Calculated properties

WRu7 (space group P-6m2); r²SCAN (remark: metallic, and in good metals electrons carry most of the heat); electronic part of the thermal conductivity at 300 K derived from the electrical resistivity via the W–F law 51 W m⁻¹ K⁻¹; Pugh's ratio B/G 1.70; longitudinal wave speed cL 6.68 km/s; sound velocity vT (shear mode) 3.84 km/s; average sound velocity 4.26 km/s; Debye characteristic temperature 529 K; minimum lattice thermal conductivity 1.4 W m⁻¹ K⁻¹
AuGaSn (space group No. 216); r²SCAN (remark: metallic, and in good metals electrons carry most of the heat); electronic part of the thermal conductivity at 300 K derived from the electrical resistivity via the W–F law 45 W m⁻¹ K⁻¹; Pugh's ratio B/G 5.73; longitudinal wave speed cL 3.18 km/s; sound velocity vT (shear mode) 1.20 km/s; average sound velocity 1.36 km/s; Debye characteristic temperature 144 K; minimum lattice thermal conductivity 0.39 W m⁻¹ K⁻¹
Sr3Cu4Ge4 (space group Immm); r²SCAN (remark: metallic, and in good metals electrons carry most of the heat); electronic part of the thermal conductivity at 300 K derived from the electrical resistivity via the W–F law 23 W m⁻¹ K⁻¹; Pugh's ratio B/G 1.83; longitudinal wave speed cL 4.48 km/s; sound velocity vT (shear mode) 2.52 km/s; average sound velocity 2.80 km/s; Debye characteristic temperature 303 K; minimum lattice thermal conductivity 0.70 W m⁻¹ K⁻¹
TmPdZn (space group No. 189); r²SCAN (remark: metallic, and in good metals electrons carry most of the heat); electronic part of the thermal conductivity at 300 K derived from the electrical resistivity via the W–F law 14 W m⁻¹ K⁻¹; Pugh's ratio B/G 3.89; longitudinal wave speed cL 3.70 km/s; sound velocity vT (shear mode) 1.62 km/s; average sound velocity 1.83 km/s; Debye characteristic temperature 205 K; minimum lattice thermal conductivity 0.55 W m⁻¹ K⁻¹
Sc5O5N (space group No. 12); r²SCAN (remark: metallic, and in good metals electrons carry most of the heat); electronic part of the thermal conductivity at 300 K derived from the electrical resistivity via the W–F law 38 W m⁻¹ K⁻¹; Pugh's ratio B/G 1.54; longitudinal wave speed cL 9.00 km/s; sound velocity vT (shear mode) 5.31 km/s; average sound velocity 5.88 km/s; Debye characteristic temperature 773 K; minimum lattice thermal conductivity 2.1 W m⁻¹ K⁻¹
HfGaAl (space group No. 74); r²SCAN (remark: metallic, and in good metals electrons carry most of the heat); electronic part of the thermal conductivity at 300 K derived from the electrical resistivity via the W–F law 27 W m⁻¹ K⁻¹; Pugh's ratio B/G 1.34; longitudinal wave speed cL 5.31 km/s; sound velocity vT (shear mode) 3.25 km/s; average sound velocity 3.59 km/s; Debye characteristic temperature 418 K; minimum lattice thermal conductivity 1.0 W m⁻¹ K⁻¹
PdCu8 (space group No. 139); r²SCAN (remark: metallic, and in good metals electrons carry most of the heat); electronic part of the thermal conductivity at 300 K derived from the electrical resistivity via the W–F law 300 W m⁻¹ K⁻¹; Pugh's ratio B/G 2.85; longitudinal wave speed cL 5.06 km/s; sound velocity vT (shear mode) 2.47 km/s; average sound velocity 2.78 km/s; Debye characteristic temperature 363 K; minimum lattice thermal conductivity 1.1 W m⁻¹ K⁻¹
V3Mo3Sn2 (space group R32); r²SCAN (remark: metallic, and in good metals electrons carry most of the heat); electronic part of the thermal conductivity at 300 K derived from the electrical resistivity via the W–F law 12 W m⁻¹ K⁻¹; Pugh's ratio B/G 2.14; longitudinal wave speed cL 6.09 km/s; sound velocity vT (shear mode) 3.27 km/s; average sound velocity 3.65 km/s; Debye characteristic temperature 434 K; minimum lattice thermal conductivity 1.1 W m⁻¹ K⁻¹
MgRhGe (space group No. 129); r²SCAN (remark: metallic, and in good metals electrons carry most of the heat); electronic part of the thermal conductivity at 300 K derived from the electrical resistivity via the W–F law 29 W m⁻¹ K⁻¹; Pugh's ratio B/G 2.31; longitudinal wave speed cL 5.08 km/s; sound velocity vT (shear mode) 2.66 km/s; average sound velocity 2.98 km/s; Debye characteristic temperature 345 K; minimum lattice thermal conductivity 0.88 W m⁻¹ K⁻¹
NbCuSi2 (space group No. 129); r²SCAN (remark: metallic, and in good metals electrons carry most of the heat); electronic part of the thermal conductivity at 300 K derived from the electrical resistivity via the W–F law 27 W m⁻¹ K⁻¹; Pugh's ratio B/G 1.51; longitudinal wave speed cL 7.19 km/s; sound velocity vT (shear mode) 4.27 km/s; average sound velocity 4.72 km/s; Debye characteristic temperature 584 K; minimum lattice thermal conductivity 1.5 W m⁻¹ K⁻¹
ordered NiGa0.5Al0.5 (space group No. 123); r²SCAN (remark: metallic, and in good metals electrons carry most of the heat); electronic part of the thermal conductivity at 300 K derived from the electrical resistivity via the W–F law 97 W m⁻¹ K⁻¹; Pugh's ratio B/G 2.61; longitudinal wave speed cL 5.98 km/s; sound velocity vT (shear mode) 3.01 km/s; average sound velocity 3.38 km/s; Debye characteristic temperature 442 K; minimum lattice thermal conductivity 1.3 W m⁻¹ K⁻¹
PdTeI (space group No. 131); r2SCAN+rVV10 (remark: metallic, and in good metals electrons carry most of the heat); κe at 300 K (Wiedemann–Franz, r2SCAN) 11 W m⁻¹ K⁻¹; Pugh's ratio B/G 1.79; longitudinal wave speed cL 2.85 km/s; sound velocity vT (shear mode) 1.61 km/s; average sound velocity 1.80 km/s; Debye characteristic temperature 173 K; minimum lattice thermal conductivity 0.36 W m⁻¹ K⁻¹
Nb4InSiC2 (space group No. 187); r²SCAN (remark: metallic, and in good metals electrons carry most of the heat); electronic part of the thermal conductivity at 300 K derived from the electrical resistivity via the W–F law 22 W m⁻¹ K⁻¹; Pugh's ratio B/G 1.97; longitudinal wave speed cL 6.46 km/s; sound velocity vT (shear mode) 3.56 km/s; average sound velocity 3.97 km/s; Debye characteristic temperature 480 K; minimum lattice thermal conductivity 1.2 W m⁻¹ K⁻¹
SrMgAu2Zn2 (space group P-3m1); r²SCAN (remark: metallic, and in good metals electrons carry most of the heat); electronic part of the thermal conductivity at 300 K derived from the electrical resistivity via the W–F law 65 W m⁻¹ K⁻¹; Pugh's ratio B/G 2.48; longitudinal wave speed cL 3.48 km/s; sound velocity vT (shear mode) 1.78 km/s; average sound velocity 1.99 km/s; Debye characteristic temperature 215 K; minimum lattice thermal conductivity 0.51 W m⁻¹ K⁻¹
SrNi2Si (space group No. 59); r²SCAN (remark: metallic, and in good metals electrons carry most of the heat); electronic part of the thermal conductivity at 300 K derived from the electrical resistivity via the W–F law 70 W m⁻¹ K⁻¹; Pugh's ratio B/G 2.43; longitudinal wave speed cL 4.79 km/s; sound velocity vT (shear mode) 2.47 km/s; average sound velocity 2.76 km/s; Debye characteristic temperature 312 K; minimum lattice thermal conductivity 0.78 W m⁻¹ K⁻¹
TbRu2CP (space group No. 63); r²SCAN (remark: metallic, and in good metals electrons carry most of the heat); electronic part of the thermal conductivity at 300 K derived from the electrical resistivity via the W–F law 24 W m⁻¹ K⁻¹; Pugh's ratio B/G 2.34; longitudinal wave speed cL 5.92 km/s; sound velocity vT (shear mode) 3.09 km/s; average sound velocity 3.45 km/s; Debye characteristic temperature 421 K; minimum lattice thermal conductivity 1.1 W m⁻¹ K⁻¹
ScMgZr2 (space group No. 99); r²SCAN (remark: metallic, and in good metals electrons carry most of the heat); electronic part of the thermal conductivity at 300 K derived from the electrical resistivity via the W–F law 6.7 W m⁻¹ K⁻¹; Pugh's ratio B/G 2.30; longitudinal wave speed cL 4.85 km/s; sound velocity vT (shear mode) 2.54 km/s; average sound velocity 2.85 km/s; Debye characteristic temperature 296 K; minimum lattice thermal conductivity 0.68 W m⁻¹ K⁻¹
Zr2N (space group No. 136); r²SCAN (remark: metallic, and in good metals electrons carry most of the heat); electronic part of the thermal conductivity at 300 K derived from the electrical resistivity via the W–F law 27 W m⁻¹ K⁻¹; Pugh's ratio B/G 2.58; longitudinal wave speed cL 6.44 km/s; sound velocity vT (shear mode) 3.26 km/s; average sound velocity 3.65 km/s; Debye characteristic temperature 430 K; minimum lattice thermal conductivity 1.1 W m⁻¹ K⁻¹
Er4YAl15 (space group No. 166); r²SCAN (remark: metallic, and in good metals electrons carry most of the heat); electronic part of the thermal conductivity at 300 K derived from the electrical resistivity via the W–F law 40 W m⁻¹ K⁻¹; Pugh's ratio B/G 1.24; longitudinal wave speed cL 5.78 km/s; sound velocity vT (shear mode) 3.60 km/s; average sound velocity 3.97 km/s; Debye characteristic temperature 445 K; minimum lattice thermal conductivity 1.0 W m⁻¹ K⁻¹
CuS2 (space group Pa-3); r²SCAN (remark: metallic, and in good metals electrons carry most of the heat); electronic part of the thermal conductivity at 300 K derived from the electrical resistivity via the W–F law 22 W m⁻¹ K⁻¹; Pugh's ratio B/G 2.35; longitudinal wave speed cL 5.57 km/s; sound velocity vT (shear mode) 2.90 km/s; average sound velocity 3.25 km/s; Debye characteristic temperature 383 K; minimum lattice thermal conductivity 0.99 W m⁻¹ K⁻¹; vs lab value: Debye temperature 388 K (calorimetric, low-temperature specific heat)
Nb5Sn (space group No. 65); r²SCAN (remark: metallic, and in good metals electrons carry most of the heat); electronic part of the thermal conductivity at 300 K derived from the electrical resistivity via the W–F law 14 W m⁻¹ K⁻¹; Pugh's ratio B/G 3.12; longitudinal wave speed cL 5.27 km/s; sound velocity vT (shear mode) 2.50 km/s; average sound velocity 2.81 km/s; Debye characteristic temperature 316 K; minimum lattice thermal conductivity 0.82 W m⁻¹ K⁻¹